Computed values

Crystal, Space group, System, Functional, Remark, Mean atomic volume [Å³ per atom], lab value
GaTi2B, P6_3/mmc, -, DFT-r2SCAN, -, 14.7, -
SnC2O6, C2, -, DFT-PBEsol, -, 9.9, -
ordered W0.25Mo0.75S2, Pmm2, under an applied pressure of 1.5 GPa, GFN1-xTB (tight binding), doubtful: it relaxed to a cell whose proportions differ from the given one's by over 8%, 17.1, -
MoSi2-type Au2Al, I4/mmm, at 16 GPa, DFT-PBEsol, -, 14.8, -
WTaCN, P3m1, -, DFT-r2SCAN, -, 10.7, -
ordered Cd0.5Zn0.5Te, P3m1, -, PET-OMat-S (machine-learned potential), -, 32.9, -
AlBAs2, R3m, -, DFT (LDA), -, 17.7, -
InAgLi2, F-43m, -, DFT-PBEsol, -, 17.0, volume = 17.74 Å³/atom (diffraction)
ordered In0.25Ga0.75Se0.75S0.25, P3m1, under an applied pressure of 4 GPa, PET-OMat-S+D3(BJ) (machine-learned potential), -, 22.5, -
GeSi3, P3m1, -, DFT (LDA), -, 20.4, -
AuNa3O, Pm-3m, -, PW91, -, 19.6, -
MnFePt6, P4/mmm, -, DFT-PBE, -, 15.0, -